Computed values

Task: estimate the PBEsol result for a neutral Cl monovacancy (V_Cl) (site 1 of 2) in a sheet of Zr₄N₄Cl₃Br (36-atom simulation cell) (remark: doubtful).
Answer: E_vac − E_F 4.22 eV

Task: estimate the PBE result for the (10-10) surface of TiSi (P63/mmc) (5.9 Å film).
Answer: E_vac − E_F 4.52 eV

Task: estimate the LDA result for a thin film exposing the (001) face of PtBaSi (~10 Å thick, indexed on the ordered crystal's axes, outermost Pt replaced by Ga).
Answer: E_vac − E_F 3.32 eV

Task: estimate the PBEsol result for NbS₂(110) (P4₂/mnm, No. 136) (8.5 Å thick film).
Answer: E_vac − E_F 5.24 eV

Task: estimate the r²SCAN result for the (100) surface of PdNiInSb (Pmn21) (7.3 Å film).
Answer: E_vac − E_F 4.53 eV

Q: What does PBE give for a thin film exposing the (010) face of CuCoSi₂ (~12 Å thick, indexed on the ordered crystal's axes, outermost Cu replaced by Au)?
A: The E_vac − E_F is 4.26 eV.

As measured, InSe (R3m) has a work function of 4.5 eV ((001) face, XPS secondary-electron cutoff).
Q: What does PBEsol give for InSe(010) (Pnnm, No. 58) (16.6 Å thick film)?
A: The E_vac − E_F is 4.27 eV.

Task: estimate the PBE result for NiVP(110) (F4̄3m, No. 216) (7.6 Å thick film).
Answer: E_vac − E_F 4.10 eV

Task: estimate the WC result for rock-salt SnAs(001) (Fm3̄m, No. 225) (11.4 Å thick film).
Answer: E_vac − E_F 4.62 eV

Q: What does PBE give for a (110) film of Li2GaPTe (about 10 Å thick (on the ordered crystal's own axes), with Na for the outermost Li)?
A: The E_vac − E_F is 2.51 eV.

Task: estimate the r²SCAN result for D022 Al₃Nb(100) (I4/mmm, No. 139) (5.8 Å thick film).
Answer: E_vac − E_F 4.45 eV

Task: estimate the PW91 result for BaPSe₃(010) (P2₁/c, No. 14) (16.3 Å thick film).
Answer: E_vac − E_F 4.45 eV

As measured, the (001) surface of Au (Fm-3m) has a work function of 5.47 eV (fcc, single crystal, (001) face).
Q: What does PBEsol give for the (001) surface of Au (Fm-3m) (10.2 Å film)?
A: The E_vac − E_F is 5.17 eV.

Q: What does vdW-DF-cx give for a 2D form of VHfTe₄ (P2/m, No. 10) (1-layer slab)?
A: The E_vac − E_F is 4.88 eV.

Q: What does PBE give for L12 NiAu₃(111) (6.9 Å thick film)?
A: The E_vac − E_F is 5.20 eV.

Task: estimate the vdW-DF2 result for the (100) surface of CoCuGe2 (Pmn21) (7.0 Å film).
Answer: E_vac − E_F 4.60 eV

Experimentally, Ag (phase not stated) has a work function of 4.3 eV (in vacuum).
Q: What does PBEsol give for 4H-Ag(0001) (P6₃/mmc, No. 194) (7.1 Å thick film)?
A: The E_vac − E_F is 4.57 eV.

When As (R-3m) is measured, the work function is 3.75 eV (photoelectric).
Task: estimate the PBEsol+D3(BJ) result for a 2D form of arsenolamprite (As) (2 monolayers).
Answer: E_vac − E_F 4.18 eV

Task: estimate the optB88-vdW result for a 2D form of WSTe (R3m, No. 160) (2 monolayers) (remark: doubtful).
Answer: E_vac − E_F 3.31 eV

Q: What does r²SCAN give for Au₃Sc(0001) (P6₃/mmc, No. 194) (12.0 Å thick film)?
A: The E_vac − E_F is 4.37 eV.

In the lab, the (110) surface of AlNi (Pm-3m) shows a work function of 4.81 eV (CsCl structure (B2), (110) face, photoemission low-energy cutoff).
Task: estimate the PBEsol result for B2 AlNi(110) (Pm3̄m, No. 221) (6.1 Å thick film).
Answer: E_vac − E_F 4.79 eV

Task: estimate the PBEsol result for Bi₂Th(100) (P4/nmm, No. 129) (6.8 Å thick film).
Answer: E_vac − E_F 3.93 eV

Q: What does PBE give for Ti₂ZrN₃(101̄0) (P3̄m1, No. 164) (5.3 Å thick film)?
A: The E_vac − E_F is 4.06 eV.

Q: What does LDA give for Al₃Hf₂(100) (Fdd2, No. 43) (9.5 Å thick film)?
A: The E_vac − E_F is 4.15 eV.

Q: What does PBEsol give for PdPtSi₂(100) (Pmn2₁, No. 31) (3.6 Å thick film)?
A: The E_vac − E_F is 4.94 eV.

When NbSe2 (P63/mmc) is measured, the work function is 5.9 eV.
Q: What does r²SCAN give for a 2D form of 4Ha-NbSe₂ (1-layer slab)?
A: The E_vac − E_F is 5.64 eV.

Task: estimate the r²SCAN result for the (110) surface of Na3Bi (Fm-3m) (8.1 Å film).
Answer: E_vac − E_F 3.63 eV

Q: What does PBEsol give for NbTi₂CN₂(101̄0) (P3̄m1, No. 164) (7.9 Å thick film)?
A: The E_vac − E_F is 3.92 eV.

Task: estimate the PBE result for the (010) surface of Co4Pd (Immm) (7.1 Å film).
Answer: E_vac − E_F 4.60 eV

Task: estimate the r²SCAN result for SnNi₂Sc₂(100) (P4/mbm, No. 127) (7.0 Å thick film).
Answer: E_vac − E_F 3.48 eV

Task: estimate the LDA result for TiZrSi₂(100) (Pmn2₁, No. 31) (9.2 Å thick film).
Answer: E_vac − E_F 3.93 eV

Q: What does PBE give for Mo₃W₂(100) (C2/m, No. 12) (12.9 Å thick film)?
A: The E_vac − E_F is 4.11 eV.